Calculated properties

Compound & Space group & System & Theory & Remark & Volume [Å³/atom] & expt. \\
\hline
Ge2SbAuTe5 & P3m1 & +2% biaxial strain in the (0001) plane & DFT-PBE & - & 28.3 & - \\
Cu & Fm-3m & - & DFT-r2SCAN & - & 11.4 & volume = 11.81 Å³/atom (diffraction) \\
ilmenite FeTiO3 & - & - & PET-OMat-S (machine-learned potential) & - & 10.9 & volume = 10.53 Å³/atom (diffraction) \\
Ag6GaAlF12 & R-3m & - & PET-MAD-S 1.6 (machine-learned potential) & - & 13.9 & - \\
GeSnO4 & P-6m2 & - & DFT-PBEsol & - & 24.6 & - \\
Sn5O6 & P21/c & +2% strain applied along the [001] axis & PBE+D3(BJ) & - & 17.5 & - \\
PbSi3O8 & Immm & - & DFT-PBEsol & - & 9.4 & - \\
In6PSb5 & Pm & - & DFT-PBEsol & - & 33.0 & - \\
RuSi2 & Fm-3m & - & DFT-r2SCAN & - & 14.9 & - \\
LuBi2O4Cl & P4/mmm & - & DFT-PBE & - & 16.8 & volume = 16.18 Å³/atom (diffraction) \\
Fe2P-type BaI2 & - & - & PBE+D3(BJ) & - & 41.0 & BaI2 (Pnma): volume = 42.18 Å³/atom (diffraction) \\
InGa3As2Sb2 & P3m1 & biaxially strained by +1.6% in the (0001) plane & DFT-PBE & - & 29.1 & - \\
In2CrNiO6 & P21/c & - & PBE+U & - & 10.9 & - \\
cubic Na2S & - & biaxially strained by -0.8% in the (001) plane & PET-OMat-S (machine-learned potential) & - & 23.4 & unstrained Na2S (Fm-3m): volume = 23.39 Å³/atom (diffraction) \\
Ba2ZrTiO6 & Fm-3m & - & SevenNet-l3i5+D3(BJ) (machine-learned potential) & - & 13.9 & - \\
AlGaAs2 & Ima2 & - & MACE-MPA-0 (machine-learned potential) & - & 23.5 & - \\
CdSb-type ZnSb & - & - & DFT (LDA) & - & 23.1 & volume = 24.41 Å³/atom (diffraction) \\
Na2CoGaO4 & P-3m1 & at a pressure of 15 GPa & DFT (LDA) & - & 8.7 & - \\
antifluorite Rb2O & Fm-3m & - & DFT-PBEsol & - & 24.9 & volume = 25.52 Å³/atom (diffraction) \\
Mn2Fe3Co3 & Pmm2 & - & DFT (LDA) & doubtful & 9.7 & - \\
MgCd3Zn2O6 & P3m1 & - & SevenNet-0 (machine-learned potential) & - & 14.6 & - \\
TiMo2CrB4 & Amm2 & - & PET-OMat-S (machine-learned potential) & - & 9.9 & - \\
AlN & P63/mmc & - & rev-vdW-DF2 & - & 15.5 & AlN (P63mc): volume = 10.43 Å³/atom (diffraction) \\
TaNbN2 & P-6 & -2.4% biaxial strain in the (0001) plane & PET-OMat-S (machine-learned potential) & - & 11.3 & - \\
Ag5Ge2 & R-3m & biaxially strained by +0.5% in the (10-10) plane & PET-OMat-S (machine-learned potential) & - & 19.0 & - \\
Hf2ZrMoC4 & C2/m & - & DFT-PBE & - & 12.0 & - \\
alpha-quartz-type FePO4 & - & - & MACE-MPA-0 (machine-learned potential) & not the ground state & 16.3 & volume = 13.62 Å³/atom (173 K, diffraction) \\
Zr2TiSSe5 & Cm & at a pressure of 1 GPa & DFT (LDA) & - & 21.5 & - \\
Ge3Si & R3m & biaxially strained by -3% in the (10-10) plane & Tersoff (force field) & - & 21.0 & - \\
TiBi2S6 & Fdd2 & - & DFT-PBE & - & 35.8 & - \\
YGaN2 & R-3m & - & DFT-PBEsol & - & 11.8 & - \\
NiAs-type MnSe & P63/mmc & biaxially strained by +2% in the (0001) plane & DFT-PBE & - & 19.6 & unstrained MnSe (P63mc): volume = 24.70 Å³/atom (diffraction) \\